Computed values

We ran HSE on CaB₂HfO₆ (R3̄c) (-3.6% biaxial strain in the (0001) plane) and found that its theoretical bandgap is 6.9 eV.
We ran MS-PBEl on BaMg₂Cu (R3m) and found that its electronic DOS in a window of about ±0.2 eV centered on the Fermi energy is 0.674 states/eV per atom and its mean carrier speed at the Fermi energy is 4.893 10⁵ m/s.
We ran DFT-LDA on SnSiO₄ (Cmmm) and found that its mean atomic volume is 10 Å³ per atom.
When Ba2SiGeSe6 (C2) is calculated with GGA-PBEsol (remark: doubtful), the average ε_∞ is 7.119 and the isotropically averaged refractive index n(λ → ∞) is 2.668.
When rock-salt CaPo is calculated with GGA-PBEsol, the refractive index difference n_e − n_o is 0.000.
When RhCu₄Al₃ (P3m1) is calculated with WC, the electronic DOS in a window of about ±0.2 eV centered on the Fermi energy is 0.357 states/eV per atom.
We ran CHGNet 0.3.0 (machine-learned potential) on NbPt₃ (Pm3̄m) and found that its mean atomic volume is 16 Å³ per atom. Measurements on NbPt3 (P21/m) find a volume of 15.35 Å³/atom (diffraction).
When CaWO4 (I41/a) (+2% uniaxial strain along [001], other dimensions held) is calculated with GGA-PBEsol, the min. optical phonon freq. at Γ (imag. as negative) is 73.85 cm-1, the average ε_∞ is 3.864, the isotropically averaged refractive index n(λ → ∞) is 1.966 and the refractive index difference n_e − n_o is 0.021. Measurements on unstrained CaWO4 (I41/a) find a refractive index of 1.92 (at 430 nm). Measurements on unstrained CaWO4 (scheelite, I41/a) find an electronic permittivity of 3.75 (along c) and a size of the birefringence of 0.017 (single crystal, natural gem mineral).
When NaLuPo₂ (R3̄m) (+2.4% uniaxial strain along [11-20], other dimensions held) is calculated with r²SCAN, the min. optical phonon freq. at Γ (imag. as negative) is 66.68 cm-1, the average ε_∞ is 7.632 and the isotropically averaged refractive index n(λ → ∞) is 2.763.
We ran HSE on Pb2O3 (P21/c) (+1% uniaxial strain along [100]) and found that its theoretical bandgap is 2.0 eV.
We ran HSE06@PBE on vacancy-ordered double perovskite Cs₂PtCl₆ and found that its theoretical bandgap is 3.4 eV. As measured, it has an optical gap of 2.16 eV (powder).
We ran GGA-PBEsol on CaIn₂PbCl₆ (R3) and found that its enthalpy of formation is -1.4 eV per atom.
When LaPt₂Sn₂ (I4/mmm) is calculated with GGA-PBEsol, the mean atomic volume is 22 Å³ per atom.
We ran GGA-PBEsol on TiPtHg (P4/nmm) (on the lattice of TiPtAu) (remark: without LO-TO splitting) and found that its highest optical phonon frequency at Γ is 299 cm-1.
When Fe₂In₃ (P3̄m1) is calculated with r²SCAN, the min. optical phonon freq. at Γ (imag. as negative) is 72.32 cm-1.
We ran rVV10 on ZrTiTe₄ (C2/m) (remark: without LO-TO splitting) and found that its highest optical phonon frequency at Γ is 228 cm-1.
We ran r²SCAN on FeRuCuAl₃ (I4/mmm) and found that its mean atomic volume is 13 Å³ per atom.
When Cs₃KH₄S₄ (R3m) is calculated with r²SCAN, the enthalpy of formation is -0.9 eV per atom.
We ran GGA-PBEsol on Sr₂MgSe₃ (Immm) and found that its min. optical phonon freq. at Γ (imag. as negative) is -84.43 cm-1, its average ε_∞ is 5.952, its threshold energy for strong absorption (10 per micrometer) is 3.042 eV, its R at 589 nm is 23.43 %, its refractive index at 589 nm is 2.876 and its optical extinction coefficient at a wavelength of 589 nm is 0.013.
When GaAlSb₂ (I4̄2d) is calculated with PET-OMAD-S (machine-learned potential) (remark: without LO-TO splitting), the highest optical phonon frequency at Γ is 315 cm-1.
We ran GFN1-xTB (tight binding) on InGa₆P₇ (I4̄m2) and found that its mean atomic volume is 23 Å³ per atom.
When MgScSn₂ (P4/mmm) is calculated with DFT-LDA (remark: doubtful), the mean carrier speed at the Fermi energy is 6.032 10⁵ m/s.
When γ′-TiNi₃ is calculated with DFT-LDA (remark: without LO-TO splitting), the highest optical phonon frequency at Γ is 299 cm-1.
When In5GaP4Sb2 (C222) (+0.5% uniaxial strain along [010]) is calculated with GGA-PBEsol, the mean atomic volume is 27 Å³ per atom.
We ran BEEF-vdW on Ba₂CoAl (R3m) and found that its electronic DOS in a window of about ±0.2 eV centered on the Fermi energy is 1.204 states/eV per atom and its mean carrier speed at the Fermi energy is 2.060 10⁵ m/s.
When InGa₃Al₃P₇ (R3m) (on the lattice of InGa3Al3As7) is calculated with HSEsol, the theoretical minimum vertical band gap is 1.449 eV.
When BF₂ (P2₁/c) is calculated with r2SCAN+D3(BJ) (remark: doubtful: two programs disagree under rVV10), the lattice constant a is 4.707 Å, the b-axis lattice constant is 6.353 Å and the unit cell dimension c is 6.336 Å. Experiment gives it a = 4.826 Å (single crystal, single-crystal X-ray diffraction, on the paper's own axes).
When InFeCl₆ (P1̄) is calculated with r2SCANh, the theoretical bandgap is 2.3 eV.
We ran MACE-MPA-0 (machine-learned potential) on Nb₄AlSiC₂ (P6̄m2) and found that its Hill-averaged shear modulus G_H is 88.69 GPa, its isotropic Young's modulus in the Voigt–Reuss–Hill (VRH) scheme is 227.4 GPa, its second-order elastic constant C11 is 274.8 GPa, its second-order elastic constant C12 is 120.0 GPa, its second-order elastic constant C13 is 127.6 GPa and its second-order elastic constant C33 is 263.0 GPa.
We ran PET-OMat-S (machine-learned potential) on Ti₂Au (I4/mmm) and found that its enthalpy of formation is -0.4 eV per atom.
We ran r2SCAN+D4 on Rb₂Ag₂ThO₄ (C2/m) (on the lattice of Rb2Na2ThO4) (remark: without LO-TO splitting) and found that its highest optical phonon frequency at Γ is 545 cm-1.
We ran r²SCAN on MgYAuCu (F4̄3m) (remark: doubtful: two programs disagree under PBEsol) and found that its dimensionless electron–phonon coupling λ_el-ph is 0.748.